Computed values

[hybrid DFT (HSE06)] In3P2As (I-4m2): calculated min. direct gap = 1.019 eV
[DFT (PBEsol)] InHgI (F-43m): calculated min. direct gap = 1.539 eV
[PBEsol+D3(BJ)] wurtzite cadmium selenide, -1.5% (11-20) biaxial strain, out-of-plane dimension fixed: calculated min. direct gap = 0.653 eV; vs observed: unstrained CdSe (P63mc): band gap = 1.74 eV (300 K)
[vdW-DF-cx] solid hydrogen peroxide (HO), at 6 GPa: calculated min. direct gap = 4.307 eV
[DD-RSH-CAM] La2MgSiO6 (C2/m): calculated min. direct gap = 6.427 eV
[WC] Sn2RbCsO3 (R-3m), (10-10) plane strained biaxially by -1.6%: calculated min. direct gap = 1.013 eV
[DD-RSH-CAM] WBaSe4 (I4_1/amd), +2% (001) biaxial strain, out-of-plane dimension fixed: calculated min. direct gap = 2.419 eV
[hybrid DFT (HSE06)] Sc2O2Se (P-3m1), using the Sc2O2S cell parameters: calculated min. direct gap = 3.126 eV
[HSE12] Rb2TeO2F4 (I4/m), -0.8% uniaxial strain along [001]: calculated min. direct gap = 5.847 eV
[DFT (r2SCAN)] cesium tin chloride (CsSnCl3) (I4/mcm), using the CsSnBr3 cell parameters: calculated min. direct gap = 1.622 eV; vs observed: unstrained CsSnCl3 (cubic perovskite, Pm-3m): band gap = 2.83 eV (powder, 300 K, UV-visible diffuse reflectance)
[HISS] ordered Mg0.4Cd0.2Zn0.4S (I-4m2): calculated min. direct gap = 3.938 eV
[hybrid DFT (HSE06)] B20 RuGe (P2_13), -1% uniaxial strain parallel to [001] (remark: doubtful): calculated min. direct gap = 0.638 eV; vs observed: unstrained RuGe (B20 cubic, P213): band gap = 0.15 eV (ceramic, electrical resistivity)
[hybrid DFT (HSE06)] zirconium diselenide (ZrSe2) (I-42d): calculated min. direct gap = 2.697 eV; vs observed: ZrSe2 (P-3m1): smallest direct gap = 1.61 eV
[DD-RSH-CAM] chalcopyrite zinc silicon nitride, at 4.5 GPa: calculated min. direct gap = 5.571 eV
[DFT (r2SCAN)] ordered Ga0.25In0.75P0.25As0.75 (Cm): calculated min. direct gap = 0.308 eV
[OFR2] RbC2O2 (C2/m) (remark: doubtful: it relaxed to a cell whose proportions differ from the given one's by over 8%): calculated min. direct gap = 2.725 eV
[mBJ] BiN2F5 (Immm), +3.6% shear strain between [010] and [100]: calculated min. direct gap = 4.504 eV
[WC] Ga2AgLiTe4 (I-4): calculated min. direct gap = 0.964 eV
[DSH+SOC] Cs2SnF3Br (I4mm): calculated min. direct gap = 6.363 eV
[GFN1-xTB (tight binding)] ordered Sn0.125Ge0.125Si0.75 (Pmm2): calculated min. direct gap = 0.242 eV
[hybrid DFT (HSE06)] anti-Ruddlesden–Popper Bi2Ca4O: calculated min. direct gap = 1.795 eV
[hybrid DFT (HSE06)] Y2Sc2AlN5 (R3m), +2% uniaxial strain along [1-100]: calculated min. direct gap = 2.005 eV, elastic strain energy = 4.036 meV/atom, applied uniaxial stress (σ > 0 for tension) = 5.282 GPa
[hybrid DFT (HSE06)] indium monosulfide (InS) (Pnnm): calculated min. direct gap = 2.566 eV; vs observed: smallest direct gap = 2.58 eV (orthorhombic, single crystal, 10 K, optical absorption)
[hybrid DFT (HSE06)] MoYN3 (Ama2), (010) plane strained biaxially by -0.75%: calculated min. direct gap = 2.390 eV